{"formula": "AgInSn", "sg": "R3m, No. 160", "xc": "PBEsol", "remark": "without LO-TO splitting", "highest Γ-point phonon frequency [1/cm]": 126}
{"formula": "Ag2Al", "sg": "Cm, No. 8", "case": "neutral vacancy on the silver sublattice (V_Ag) (site 1 of 4), 36 atoms/cell", "xc": "r2SCAN", "mean outward NN displacement Δr around the defect [Å]": -0.050, "maximum host-atom displacement [Å]": 0.082}
{"formula": "NiPo (10-10) surface", "sg": "P63/mmc, No. 194", "case": "10.8 Å thin film", "xc": "HSE12s", "vacuum work function [eV]": 4.46}
{"formula": "Y3Sn7 (100) surface", "sg": "Cmmm, No. 65", "case": "8.7 Å thin film", "xc": "r²SCAN+SOC", "remark": "doubtful: it includes the strain energy of another functional's geometry", "surface energy per unit area [J/m2]": 0.74}
{"formula": "CdAs2", "sg": "I4122, No. 98", "case": "substitutional rhenium on the cadmium site (Re_Cd), 1 in every 8 substituted", "xc": "LDA", "remark": "doubtful: it includes the strain energy of another functional's geometry", "substitutional energy [eV]": 3.36}
{"formula": "alpha-La2W2O9", "case": "substitutional gadolinium on the lanthanum site (Gd_La) (site 1 of 2), 1 in every 4 substituted", "xc": "PBEsol+U", "net spin magnetization integrated over the cell [μ_B]": 7, "highest spin moment of any atom [μ_B]": 6.851}
{"formula": "Mg2Pd4In3", "sg": "P-3m1, No. 164", "case": "neutral magnesium on the palladium site (Mg_Pd) (8-fold site), 36 atoms/cell", "xc": "r²SCAN-L", "electronic density of states near the Fermi level (within about 0.4 eV) [states/eV per atom]": 0.335}
{"formula": "MgAgCu2", "sg": "I-4m2, No. 119", "xc": "r²SCAN+D4", "volume [Å³ per atom]": 14.3}
{"formula": "MgLaPd2Al (100) surface", "sg": "P4/nmm, No. 129", "case": "10.7 Å thin film", "xc": "r2SCAN", "theoretical electronic band gap [eV]": 0.00}
{"formula": "BiTaO4", "sg": "P-1, No. 2", "case": "substitutional gadolinium on the tantalum site (Gd_Ta) (site 1 of 2), 1 in every 4 substituted", "xc": "PBEsol", "unit cell dimension a [Å]": 5.425, "lattice constant b [Å]": 7.983, "cell length c [Å]": 7.683, "⟨d⟩ from the doped site to its 6 NNs [Å]": 2.267, "volume change per atom [%]": 1.920}
{"formula": "SrAuBi", "sg": "F-43m", "xc": "PBEsol", "volume [Å³ per atom]": 29.3, "measured": "SrAuBi (P63/mmc): volume 28.80 Å³/atom (diffraction)"}
{"formula": "Pt2Ni8Ga", "sg": "C2/m", "case": "(110) surface, 6.9 Å film", "xc": "r2SCAN", "surface energy per unit area [J/m2]": 2.39}
{"formula": "Ba2CuPoO6", "sg": "Fm-3m", "case": "neutral Po vacancy, 40-atom cell", "xc": "PBEsol", "electronic density of states near the Fermi level (within about 0.4 eV) [states/eV per atom]": 0.684}
{"formula": "zinc-blende BePo", "sg": "F-43m", "xc": "HSE06", "K_0 [GPa]": 52}
{"formula": "Rh5Zn4Si", "sg": "P4/mmm", "case": "(101) surface, 5.8 Å film", "xc": "N12", "remark": "doubtful: it includes the strain energy of another functional's geometry", "surface energy per unit area [J/m2]": 2.17}
{"formula": "Zr3NbC2N2", "sg": "P-6m2", "case": "(11-20) surface, 4.8 Å film", "xc": "HISS", "vacuum work function [eV]": 3.47}